First-principles data

compound  symmetry  case  expt.  method  volume [Å³ per atom]
C<sub>8</sub>H<sub>14</sub>O<sub>4</sub>  P1, #1  2 GPa  C8H14O4 (P1) at ambient pressure: volume 8.53 Å³/atom (296 K, diffraction)  rVV10  7.3
IrSn<sub>2</sub>  Fm-3m, #225  (110) plane strained biaxially by +0.75%  unstrained IrSn2 (Fm-3m): volume 21.22 Å³/atom (diffraction)  PET-MAD-S 1.6 (machine-learned potential)  21.7
beta-molybdenum disilicide  -  -1.5% [0001] uniaxial strain  unstrained MoSi2 (I4/mmm): volume 13.42 Å³/atom (diffraction)  HSE06  13.1
Ru2Nb2C3  C2/m  -  -  r²SCAN  11.9